GaAl2N3 (#8)
functional: HSE06@PBE
calculated electronic band gap: 4.50 eV
lab value: GaAl2N3 (alloy, P63mc): band gap = 4.87 eV (film, optical transmittance and reflectance)